- Nb$_{6}$Si$_{5}$ (031) surface (Ibam): r²SCAN surface energy σ 2.2 J/m2
- BaCu(SeO3)2 (C2/c): Boltzmann equation in r2SCAN+U (remark: without scattering by spins) κ$_{L}$,max/κ$_{L}$,min (r2SCAN+U, 300 K) 2.37, lattice thermal conductivity along the least conductive direction at 300 K (r2SCAN+U) 0.84 W m⁻¹ K⁻¹, directionally averaged κ$_{L}$ at 300 K (BTE, r2SCAN+U) 1.55 W m⁻¹ K⁻¹
- K2ZrTe3 (P21/c): r²SCAN ΔH$_{f}$ -1.2 eV per atom
- Ag2HgGeSeS3 (Pmn21), start: r²SCAN, carriers: holes: G0W0 from r2SCAN minimum directional hole effective mass (G₀W₀) 0.34 m0, m$_{h}$* (G0W0, heaviest direction) 5.08 m0, assured m*$_{DOS}$,h (G₀W₀) 1.21 m0, hole Fermi-surface complexity factor from one-shot GW 1.9, assured G₀W₀ valence-band complexity factor 1.9
- Rb$_{2}$Zn$_{5}$Sb$_{4}$ (Cmcm): r2SCAN+rVV10 shear modulus G 24 GPa, Young's modulus (Y) 59 GPa
- RbLa$_{2}$Ti$_{2}$TaO$_{10}$ (103) surface (P4mm): r²SCAN surface energy σ 1.1 J/m2
- ScHf$_{2}$Ga$_{3}$ (114) surface (Imm2): r²SCAN surface energy σ 1.6 J/m2
- TiNb2C2 (R-3m), (01-18) surface: r²SCAN E$_{vac}$ − E$_{F}$ 3.7 eV
- LaInO (P4/nmm): r²SCAN ΔH$_{f}$ -2.3 eV per atom
- Sc6O5 (C2/m): r²SCAN Fermi-surface variation of the superconducting energy gap Δ calculated with r2SCAN 29 %, ξ$_{clean}$ (r²SCAN) 27 nm, defect-free London length λ$_{L}$ with the r2SCAN functional 83 nm, electron–phonon coupling constant times mean square phonon energy in r2SCAN 740 meV², ω$_{ln}$ 26.5 meV
- In2BAs3O12 (P63/m), (0001) surface: r²SCAN ionization potential (IP) 7.3 eV
- Ba$_{3}$Al$_{2}$Sb$_{4}$ (Pnma), gap: own, wavelength: 589, thickness: 500: r2SCAN with independent particles and HSEsol's gap, at long wavelengths independent-particle refractive index in the long-wavelength limit 3.237, independent-particle birefringence Δn in the long-wavelength limit 0.120
- Fe5Zn4 (I4/mmm): r²SCAN mass per unit volume 7.97 g cm⁻³, energy above the lowest-energy combination of other phases 34 meV per atom, E$_{coh}$ 3.23 eV per atom, Fermi-level density of states 0.55 per eV per atom
- Ba2NdSbO6 (R-3): the free ion's multiplets effective paramagnetic moment μ$_{eff}$ of the isolated f-electron ion at 300 K 3.7 Bohr magnetons
- Ba2BiO4 (I4/mmm), (110) surface: r²SCAN surface energy σ 0.5 J/m2
- Sr$_{3}$Nb$_{2}$O$_{8}$ (10$\bar{1}$1) surface (R$\bar{3}$m): r2SCAN+rVV10 ionization potential (IP) 5.2 eV
- ZnBeO2 (I-42d): r²SCAN ΔH$_{f}$ -2.3 eV per atom
- HgCd$_{2}$S$_{3}$ (Cmc2$_{1}$): r2SCAN+rVV10 shear modulus G 15 GPa, Young's modulus (Y) 41 GPa
- Fe$_{5}$Co (101) surface (P4/mmm): r²SCAN E$_{vac}$ − E$_{F}$ 4.0 eV
- Hf$_{3}$ZrN (Cm): r²SCAN total magnetic moment per atom 0.0 μB per atom
- Hf$_{2}$ZrN (10$\bar{1}$6) surface (P6$_{3}$/mmc): r²SCAN surface energy σ 2.0 J/m2
- lead(II) arsenate (P2$_{1}$/c): HSE computed minimum direct energy gap 4.74 eV, mass per unit volume 7.23 g cm⁻³, energy above the lowest-energy combination of other phases 14 meV per atom; vs expt.: density 7.8 g/cm³
- CuMg14CdO16 (Pmmm): r2SCAN+U mass per unit volume 4.17 g cm⁻³, energy above the lowest-energy combination of other phases 37 meV per atom
- ZrSi2-type hafnium digermanide: r²SCAN rms Fermi velocity 6.13 10⁵ m/s, ω$_{p}$,a 4.25 eV, b-axis plasma frequency 2.46 eV, Drude plasma frequency for E ∥ c 4.44 eV
- ytterbium phosphide (Fm$\bar{3}$m): r²SCAN total magnetic moment per atom 0.0 μB per atom
- ZnNb$_{3}$Se$_{6}$ (0001) surface (P6$_{3}$22): r²SCAN surface energy σ 0.4 J/m2
- tetragonal NaTaO3 (P4/mbm), (102) surface: r²SCAN surface energy σ 1.1 J/m2
- AgMoO2(AsO4) (P212121), (021) surface: r²SCAN surface energy σ 0.4 J/m2
- Ti$_{4}$MoC$_{5}$ (P6$_{3}$/mmc): r²SCAN bulk modulus 284 GPa
- ilmenite cadmium titanate: HSE06+D3 average volume per atom 11 Å3/atom; vs expt.: volume 11.85 Å³/atom (diffraction)
- BaCuGa (P2$_{1}$3): r²SCAN ΔH$_{f}$ -0.3 eV per atom
- TbScAgGa$_{3}$ (P3m1): r²SCAN shear modulus G 55 GPa, Young's modulus (Y) 136 GPa